{"formula": "Lu4TeS5", "sg": "#6", "xc": "vdW-DF2", "calculated energy band gap [eV]": 0.9}
{"formula": "ZnAl2SiN4", "sg": "#121", "xc": "GW (G₀W₀@r2SCAN)", "calculated energy band gap [eV]": 4.9}
{"formula": "InGa3Te2S2", "sg": "#156", "case": "+3.38% [1-100]/[11-20] shear strain", "xc": "HSE12s", "calculated energy band gap [eV]": 0.5}
{"formula": "In2Al5P3As4", "sg": "#160", "xc": "DFT-HSE06", "calculated energy band gap [eV]": 1.5}
{"formula": "Li2Ca2Br3Cl3", "sg": "#1", "xc": "optB88-vdW", "calculated energy band gap [eV]": 4.9}
{"formula": "Sr2MgB2O6", "sg": "#12", "xc": "DD-r2SCANH", "calculated energy band gap [eV]": 8.5, "lab value": "optical gap 7.21 eV (single crystal, UV cut-off edge in transmission)"}
{"formula": "CaPdRhP2", "sg": "#119", "xc": "r2SCAN+SOC", "calculated energy band gap [eV]": 0.0}
{"formula": "Ga2Al2P3As", "sg": "P3m1", "xc": "DFT-HSE06", "calculated energy band gap [eV]": 1.9}